| Crystal | Space group | Case | experiment | Method | Remark | E_vac − E_VBM [eV] |
|---|---|---|---|---|---|---|
| In₃PSb₂(010) surface | Imm2 | 6.7 Å film | - | GGA-PBEsol | - | 4.80 |
| MoSeTe | P6₃mc | atomically thin sheet, 2 layers | - | PBE+D3(BJ) | doubtful | 5.44 |
| HZO(010) surface | P2₁/m | 7.2 Å film | - | r²SCAN | - | 6.23 |
| Sb₂SeTe₂ | R3̄m | atomically thin sheet, 3 layers | - | DFT-LDA | doubtful | 4.78 |
| GeSc₂SeTe₃(100) surface | Imm2 | 14.5 Å film | - | DFT-LDA | - | 5.10 |
| MgCdSSe(112̄0) surface | P3m1 | 8.3 Å film | - | GGA-PBE | - | 6.23 |
| HfZrO₃Te | Pmm2 | atomically thin sheet, 2 layers | - | HSE06@PBE | doubtful | 5.07 |
| Ge₂N₂O(110) surface | Imm2 | 11.8 Å film | - | GGA-PBE | - | 6.82 |
| gallium antimonide | - | (101̄0)-oriented film, about 8 Å thick | - | PBE0@PBE | - | 5.16 |
| MgSn₅O₆ | Pmm2 | atomically thin sheet, 2 layers | - | r²SCAN+rVV10 | doubtful | 4.84 |
| boron antimonide | - | atomically thin sheet | - | HSE | - | 4.72 |
| monoclinic AlGaO₃(100) surface | C2/m | 17.7 Å film | - | HSE06@PBE | - | 8.42 |
| zinc-blende ZnTe(110) surface | - | 17.5 Å film | ionisation energy 5.76 eV ((110) face) | PBE+D3 | - | 5.13 |
| 3R-tungsten disulfide | - | atomically thin sheet, 3 layers | WS2 (R3m): ionisation energy 5.74 eV (film, 1 layer) | HSE | doubtful | 5.42 |
| tantalum arsenide(100) surface | I4₁md | 3.4 Å film | - | GGA-PBE | - | 4.89 |
| CsSrBr3 | Pnma | (001) surface, 8.1 Å film | - | WC | - | 6.05 |
| Mg₅S₃Se₂(010) surface | Cm | 4.1 Å film | - | r²SCAN | - | 6.88 |
| reidite (zirconium silicate) | I4₁/a | (001)-oriented surface, 5.3 Å film | - | GGA-PBE | - | 7.34 |
| Mg2Zn2S3Se | P3m1 | (11-20) surface, 7.9 Å film | - | GGA-PBEsol | - | 6.01 |
| Al₂SeS | - | neutral aluminum-on-selenium antisite (Al_Se) in a sheet, 36-atom cell | - | HSE03 | doubtful | 4.85 |
| InGaSb₂(112̄0) surface | P3m1 | 4.5 Å film | - | HSE | - | 5.45 |
| GaAl₂As₃(100) surface | I4̄m2 | 4.0 Å film | - | GGA-PBEsol | - | 5.53 |
| calcium fluoride | - | (010)-oriented film, about 8 Å thick | - | GGA-PBE | - | 7.96 |
| CdHgZnTe₃ | - | (010)-oriented film, about 9 Å thick ({100} on the underlying tetragonal axes), with Se for the outermost Te | - | GGA-PBE | - | 5.36 |